At the EAM (force field) level, Ag5Pd2 (C2/m) shows a bulk elastic modulus of 115 GPa. At the HSE12 level, CaPtNiGe2 (F222) shows an average DOS within approximately ±0.4 eV of the Fermi level of 0.403 states/eV per atom. According to HSE, Ag_Zn in wurtzite ZnSe (P63mc) (1 in 18) (remark: doubtful: the moment doesn't fit the electron count, so bands are partly filled on this k-mesh) has a theoretical largest energy gap near the Fermi level of 2.110 eV, a theoretical ε(lowest unoccupied) − ε(highest occupied) of 0.000 eV, a total spin magnetic moment of the cell of 0.748 μ_B and a largest on-site spin moment of 0.093 μ_B. In the lab, undoped ZnSe (wurtzite, P63mc) shows a band gap of 2.83 eV (300 K). According to HSE06+D3, HgPF6Br (P1) has a lattice parameter along the a axis of 4.609 angstrom, a unit-cell edge length b of 5.394 angstrom, a c-axis lattice parameter of 5.961 angstrom, a ρ of 4.840 g/cm³, a mean NN distance of 1.810 angstrom and an avg. interlayer spacing of 5.956 angstrom. According to r²SCAN, MoTiSiC3 (P3m1) has an average DOS within approximately ±0.4 eV of the Fermi level of 0.231 states/eV per atom. At the HSE level, a neutral O interstitial in In4GaPAs4 (Cm) (30-atom cell) shows a theoretical largest energy gap near the Fermi level of 0.762 eV and a theoretical ε(lowest unoccupied) − ε(highest occupied) of 0.762 eV. According to GGA-PBEsol, Se substituting for As (site 2 of 2) in In4P2AsSb (Cm) (1 in 4) (remark: doubtful) has a substitution energy of -0.15 eV. At the HSE level, neutral V_Sb (next to 2 Al and 2 Ga) in ordered Ga0.5Al0.5Sb (P-4m2) (48-atom cell, from the pure elements) (remark: doubtful: it includes the strain energy of another functional's geometry) shows a ΔEf of 3.73 eV. According to HSE12, Fe_Cu (site 1 of 2) in Cu3Si (Pmmn) (1 in 24) has an average DOS within approximately ±0.4 eV of the Fermi level of 0.202 states/eV per atom, an electron spin polarization in an energy window around EF of -0.40 %, a total spin magnetic moment of the cell of 2.808 μ_B and a largest on-site spin moment of 2.921 μ_B. At the GGA-PBEsol level, Fe_Ni in 2H-NiBaO3 (P63/mmc) (1 in 6) shows a total spin magnetic moment of the cell of 2 μ_B and a largest on-site spin moment of 1.720 μ_B. According to r²SCAN, a neutral Ta vacancy in HfZrTa4 (F-43m) (24-atom cell, from the pure elements) has a ΔEf of 1.32 eV. At the GGA-PBEsol level, Ir2Rh2Zn2AlIn (P-42m) shows a Voigt–Reuss–Hill shear modulus of 96.06 GPa, an E_VRH of 250.4 GPa, an ω_max(Γ) of the simulation cell of 330.9 cm⁻¹, a ΔH_mix relative to IrRhZnAl (P-43m) and IrRhZnIn (P-43m) of 25.49 meV atom⁻¹, a Poisson's ratio νH in the Hill approximation of 0.303 and an aggregate compressional wave velocity VP of 5.169 km/s. At the MACE-MPA-0 (machine-learned potential) level, InAu2Mg4 (R-3m) shows a ΔEf of -0.39 eV/atom. At the HSE level, the BiCaO2I (100) surface (I4mm) (4.0 Å film) shows a mean NN distance of 2.352 angstrom, a film thickness t from the outermost nuclear positions of 4.285 angstrom and a minimum nearest-neighbour distance of 2.021 angstrom. At the GGA-PBEsol level, CoSbS (P21/c) shows an average volume per atom of 16.5 Å³ per atom. Experimentally, CoSbS (Pmn21) has a volume of 17.15 Å³/atom (diffraction). According to r²SCAN, neutral V_Sn in Sn2BaCs2Te4 (C2/m) (27-atom cell) has an average displacement of first-nearest-neighbor atoms away from the defect site of 0.228 angstrom and a maximum host-atom displacement of 0.458 angstrom. At the PET-OMat-S (machine-learned potential) level, the MnP-type NiSi (001) surface (Pnma) (11.0 Å film) shows a surface formation energy of 1.81 J m⁻². At the TM level, ordered In0.75Ga0.25P0.5Sb0.5 (Pm) shows an average DOS within approximately ±0.4 eV of the Fermi level of 0.099 states/eV per atom. According to AM05, the Pd5Rh (101) surface (P4/mmm) (5.3 Å film) has an average DOS within approximately ±0.2 eV of the Fermi level of 2.215 states/eV per atom. At the r²SCAN level, IrCrHf2 (P4/mmm) shows a net magnetization of 0.25 μB/atom. At the HSE level, N_O (6-fold site) in BiSr2RbO5 (Immm) (1 in 20) (remark: doubtful: it includes the strain energy of another functional's geometry) shows a substitution energy of 5.10 eV. At the MACE-MPA-0 (machine-learned potential) level, neutral Ga_Al in ordered LaGa0.8Al0.2 (P4/mmm) (40-atom cell, from the pure elements) shows a ΔEf of -0.42 eV. According to PBEsol+DMFT, AgNi4Nb (F-43m) has a highest long-lived on-site d-electron moment in the paramagnetic (PM) phase of 0.089 μ_B, a maximum equal-time d-shell moment of 1.771 μ_B and a mass enhancement m*/m of 1.490. At the r²SCAN level, Zr4SiC2 (Cmcm) shows a lattice parameter along the a axis of 3.444 angstrom, a unit-cell edge length b of 11.24 angstrom and a c-axis lattice parameter of 11.71 angstrom. At the GGA-PBEsol level, the Y2MgGeO6 (11-20) surface (R-3) (5.4 Å film) shows an ionization potential (IP) of 6.27 eV. At the MGGAC level, neutral V_Sn in ordered Sn0.25Ge0.25Si0.5Se2 (C2) (48-atom cell) shows a total spin magnetic moment of the cell of 2 μ_B and a largest on-site spin moment of 0.468 μ_B. At the GGA-PBEsol level, Mn_Ti in Al16Rh7Ti6 (Fm-3m) (1 in 6) shows an average DOS within approximately ±0.4 eV of the Fermi level of 0.446 states/eV per atom. According to r²SCAN, Sn2Ge5C (P1) has an average DOS within approximately ±0.4 eV of the Fermi level of 0.061 states/eV per atom. At the GGA-PBEsol level, the Pd8NbTi2 (001) surface (C2/m) (18.0 Å film) shows a WF of 4.12 eV. According to HSE, SnHgCu2SeS3 (Cm) has an electron band mass of 0.10 m_0. According to r²SCAN, the Al3Ga2Zn2 (100) surface (C2/m) (17.1 Å film) has a surface formation energy of 0.78 J m⁻². At the HSE level, the Sn2Al2La3 (100) surface (Immm) (4.4 Å film) shows an average DOS within approximately ±0.2 eV of the Fermi level of 0.959 states/eV per atom.